DFT results

| crystal | symmetry | system | theory | remark | result | lab value |
|---|---|---|---|---|---|---|
| orthorhombic Mo1 Nb1 S8 W2 | Pmm2 | V_S^{×} defect (site 4 of 4), 24 atoms per supercell | GFN1-xTB (tight binding) | - | average DOS within approximately ±0.4 eV of the Fermi level 0.352 states/eV per atom | - |
| CuPt-ordered Ga2PAs | - | (11-20)-oriented surface, thickness t = 4.0 Å | r2SCAN | - | IP 5.70 eV | - |
| monoclinic Mo4 S1 Se7 | Cm | 2D sheet, 1-layer | r2SCAN+rVV10 | - | direction-averaged hole mass m_h (harmonic mean) 0.598 m₀ | - |
| tetragonal Bi2 Pt1 | I4/mmm | - | PBEsol | - | V/N 24.3 Å³/atom | Bi2 Pt1 (Pa-3): volume 25.08 Å³/atom (diffraction) |
| orthorhombic Ge1 Ni1 Pd1 Si1 | Pmm2 | - | MACE-MPA-0 (machine-learned potential) | - | enthalpy of formation -0.31 eV per atom | - |
| monoclinic ZrO2 | - | (0 1 0)-oriented surface, thickness t = 13.1 Å | PBEsol | - | IP 3.66 eV | - |
| RuSe2 | Pa-3 | - | HSE06@PBE | - | theoretical minimum direct band gap 1.109 eV | - |
| cubic spinel Ge3N4 | - | S_N defect, sublattice concentration 1/16 | r2SCAN | doubtful: it includes the strain energy of another functional's geometry | energy of substitution 2.90 eV | - |
| alpha-TiNI | Pmmn | - | PET-MAD-S 1.6+D3(BJ) (machine-learned potential) | - | enthalpy of formation -1.52 eV per atom | - |
| chalcopyrite CuGaSe2 | - | (1 1 0)-oriented surface, thickness t = 3.9 Å | PBE | - | theoretical bandgap 1.92 eV | bulk CuGaSe2 (chalcopyrite, I-42d): band gap 1.7 eV (direct) |
| monoclinic Mo1 S2 Se2 W1 | Pm | 2D sheet, 1-layer | LDA | - | IP 5.75 eV | - |
| InAlSe3 | R32 | (10-10) surface, 7.8 Å film | PBE | - | surface energy per unit area 0.05 J m⁻² | - |
| rutile SnO2 | P42/mnm | N substituting for O, under -0.8% of biaxial strain in the (001) plane, 1 in 16 | PBEsol | - | a-axis lattice constant 4.735 angstrom; lattice parameter c 3.252 angstrom; ⟨d⟩ from the doped site to its 3 NNs 2.098 angstrom; volume change per atom 0.502 % | - |
| monoclinic Al6 Ga1 | C2/m | V_Al^{×} defect (next to 12 Al), 35 atoms per supercell | PBEsol | - | average outward displacement of the defect's nearest neighbors -0.048 angstrom; greatest distance moved by any host atom 0.058 angstrom | - |
| rhombohedral Ge1 Si1 Sn2 | R3m | (11-20)-oriented surface, H-terminated 8.6 Å slab | PBEsol | - | IP 4.55 eV | - |
| hexagonal Ca4 Sb2 Se1 | P-6m2 | - | PBEsol | - | a-axis lattice constant 4.951 angstrom; lattice parameter c 11.20 angstrom; mass density 3.372 g/cm^3; avg. NN distance r_NN 2.958 angstrom; Sb–neighbour distance averaged over the 3 closest atoms 2.995 angstrom | - |
| trigonal Al3 Co1 Cu1 | P3m1 | Au_Cu defect, sublattice concentration 1/6 | PET-OMat-S (machine-learned potential) | - | energy of substitution -0.20 eV | - |
| orthorhombic Mn1 Pd2 | Pnma | Co_Mn defect, sublattice concentration 1/8 | PBEsol | - | average DOS within approximately ±0.4 eV of the Fermi level 0.721 states/eV per atom; spin polarization near E_F 23.08 %; net μ_spin per cell 2.228 μB; largest atomic spin magnetic moment 3.748 μB | - |
| zinc-blende MgSe | F-43m | (110) surface, 6.3 Å film | HSE06@PBE | - | electron affinity (EA) 3.06 eV | - |
| trigonal Al1 As2 Ga2 P1 | P3m1 | (11-20)-oriented surface, thickness t = 5.9 Å | PBEsol+D3 | doubtful: it includes the strain energy of another functional's geometry | surface energy per unit area 1.01 J m⁻² | - |
| ZrSnS2Se2 | - | sheet | HSE06 | doubtful | electron affinity (EA) 5.96 eV | - |
| trigonal In1 Sc1 Se3 | P3m1 | 2D sheet, 3-layer | PET-OMat-S+D3(BJ) (machine-learned potential) | - | cleavage energy E_cl 0.48 J m⁻² | - |
| MnP-type IrSi | Pnma | (0 0 1)-oriented surface, thickness t = 9.4 Å | PBEsol | - | surface energy per unit area 2.49 J m⁻² | - |
| 1T-RhTe2 | P-3m1 | - | PBEsol | - | theoretical bandgap 0.00 eV | RhTe2 (phase not stated): band gap 0 eV (a metal, no gap) |
| GeSiO4 | P21/c | - | PET-OMAD-S (machine-learned potential) | - | V/N 8.6 Å³/atom | - |
| LuBi2O4Cl | P4/mmm | Ti substituting for Bi, 25% Ti | r2SCANh | - | theoretical energy separation between the highest filled and lowest empty states 1.613 eV; net μ_spin per cell 1 μB; largest atomic spin magnetic moment 0.785 μB | - |
| Mg3ZnSe4 | Pm-3m | - | PBE | - | mass density 4.591 g/cm^3; avg. NN distance r_NN 2.738 angstrom; a-axis lattice constant 5.477 angstrom; Mg–neighbour distance averaged over the 6 closest atoms 2.738 angstrom; Zn–neighbour distance averaged over the 6 closest atoms 2.738 angstrom | - |
| monoclinic In2 Li2 S3 Se1 | C2 | P_S defect (site 2 of 2), 8.33% P doping | r2SCAN+D4 | - | net μ_spin per cell 1 μB; largest atomic spin magnetic moment 0.444 μB | - |
| body-centered tetragonal In | - | (0 0 1)-oriented surface, thickness t = 13.9 Å | r2SCAN | - | average DOS within approximately ±0.2 eV of the Fermi level 0.412 states/eV per atom | - |
| face-centered cubic Co | - | - | r2SCAN | - | average DOS within approximately ±0.2 eV of the Fermi level 0.659 states/eV per atom; mean magnitude of the group velocity on the Fermi surface 5.420 10⁵ m/s; spin polarization near E_F -60.40 %; largest atomic spin magnetic moment 1.974 μB | Co (cubic close-packed (fcc), nanocrystalline, Fm-3m): ordered moment 1.8 μB (film, 21.6 nm, for Co, 300 K, SQUID magnetometry) |
| fct FePt | - | (1 1 0)-oriented surface, thickness t = 5.7 Å | PET-OMat-S (machine-learned potential) | - | surface energy per unit area 2.21 J m⁻² | - |
| wurtzite AlAs | P63mc | (11-20) surface, 8.1 Å film | HSE06 | - | theoretical minimum direct band gap 2.416 eV | bulk AlAs (F-43m): smallest direct gap 3.0 eV (300 K) |